Simulation summary

B-type scandia (C2/m, monoclinic), [001] axis strained uniaxially by +3%; rigid-ion Morse (force field); cell volume per atom 11.5 Å³ per atom; vs experimental value: unstrained Sc2O3 (Ia-3): volume 11.89 Å³/atom (296 K, diffraction)
Cd5ZnSSe5 (Cm), +2.4% uniaxial strain along [010]; PET-OMat-S (machine-learned potential); cell volume per atom 28.4 Å³ per atom
Nb3VTa2C6 (C2/m, monoclinic), ε_biax = +2.25% in the (100) plane; PET-OMAD-S (machine-learned potential); cell volume per atom 11.0 Å³ per atom
ReW3 (R-3m, rhombohedral); DFT (r2SCAN); cell volume per atom 15.5 Å³ per atom